DFT results

N12 gives Mg2SeTe (P4/mmm, No. 123) (remark: doubtful) an average ε_∞ of 8.132 and an orientationally averaged refractive index in the long-wavelength limit of 2.852.

r²SCAN+D3(BJ) gives PtSe2 (R-3m) (at 2 GPa) (remark: without LO-TO splitting) a highest optical phonon frequency at Γ of 233 cm^-1.

DFT-PBEsol predicts that IrPtCuAl (Pmmm, No. 47) has a bulk modulus of 237 GPa.

DFT-PBEsol gives InAlZn2 (P4/mmm) an electronic density of states near the Fermi level (within about 0.2 eV) of 0.328 states/eV per atom, an elastic stiffness coefficient c11 of 80.00 GPa, an elastic stiffness coefficient c12 of 75.19 GPa, an elastic stiffness coefficient c13 of 47.54 GPa, an elastic stiffness coefficient c33 of 109.5 GPa and an elastic stiffness coefficient c44 of -1.11 GPa.

rev-vdW-DF2 gives Sr3Ca5As4 (C2, No. 5) (+1.12% shear, axes [010] and [001]) a strain-induced change in total energy of 0.071 meV/atom and a shear stress component of 0.160 GPa.

DFT-PBEsol predicts that Ba2Ca2SiGeO8 (Pm) (remark: doubtful) has a hole effective mass (harmonic mean over directions) of 2.324 m_e.

DFT (r2SCAN) gives Ta3Nb4 (I4/mmm) (-2.4% biaxial strain in the (001) plane, other dimensions held) a lowest zone-center optical phonon frequency (negative if imaginary) of 39.52 cm^-1.

DFT (r2SCAN) predicts that Sc2HfIr2 (P-3m1) has an electronic density of states near the Fermi level (within about 0.2 eV) of 0.552 states/eV per atom, an orientationally averaged unscreened plasma frequency of 4.438 eV, a ħω_p,ab of 4.315 eV, a c-axis Drude plasma frequency of 4.675 eV, a directionally averaged resistivity–mean free path product of 13.90 10⁻¹⁶ Ω m² and an in-plane ρ_0 × λ (⊥ c) of 14.79 10⁻¹⁶ Ω m².

DFT (r2SCAN) predicts that L12 SnPt3 (Pm-3m) has an atomic volume of 16.4 Å³/atom. Measurements on it find a volume of 16.00 Å³/atom (diffraction).

rVV10 predicts that CuYTe2 (R3m, No. 160) has an atomic volume of 33.1 Å³/atom.

optB88-vdW gives Sr4BeCdP2As2 (Pm) a conduction-band effective mass of 0.13 m_e.

hybrid DFT (HSE06) predicts that Ba4CaTe5 (I4/mmm, No. 139) (+0.8% biaxial strain parallel to (110)) has a lowest zone-center optical phonon frequency (negative if imaginary) of 26.78 cm^-1.

HSE06+D3(BJ) gives tetradymite-type Bi2Te2Se (+5.4% shear, axes [11-20] and [1-100]) a theoretical E_gap of 0.22 eV. Measurements on unstrained Bi2Te2Se (kawazulite, rhombohedral tetradymite-type, R-3m) find a band gap of 0.3 eV (single crystal, 295 K, infrared reflectance with Kramers-Kronig analysis).

HSE06+D3(BJ) predicts that AuSH (P-1) has a theoretical min. direct gap of 1.893 eV.

LAK gives Ti2InAl (P4/mmm) an E_form of -0.31 eV per atom.

r²SCAN+SOC predicts that Mg4S2SeTe (Amm2, No. 38) has a conduction-band effective mass of 0.28 m_e.

AM05 gives YGaN2 (P-4m2, No. 115) an atomic volume of 14.7 Å³/atom.

PET-OMat-S+D3(BJ) (machine-learned potential) predicts that FeO4 (I-42m, No. 121) (P = 6 GPa) (remark: without LO-TO splitting) has a highest optical phonon frequency at Γ of 811 cm^-1.

PET-OMat-S (machine-learned potential) gives BaSrGe (F-43m, No. 216) a longitudinal wave velocity of the polycrystalline aggregate of 3.004 km s⁻¹, a shear sound speed (polycrystalline) of 1.577 km s⁻¹ and a θ_D from elastic constants of 152.3 K.

hybrid DFT (HSE06) predicts that Ti8Mo2CuNi (I4/mmm) has a theoretical E_gap of 0.00 eV.

r²SCAN+SOC predicts that BaSr2Pb3S6 (C2/m) has an E_form of -1.50 eV per atom.

DFT (LDA) gives Ca3Pd6Sn2Pb (C2/m, No. 12) an electronic density of states near the Fermi level (within about 0.4 eV) of 0.474 states/eV per atom.

DFT (r2SCAN) predicts that Al3PSb2 (P3m1) (+0.8% uniaxial strain along [0001]) has an atomic volume of 26.5 Å³/atom.

hybrid DFT (HSE06) predicts that Ti2Ge (P4/nmm, No. 129) has a lowest zone-center optical phonon frequency (negative if imaginary) of 126.7 cm^-1.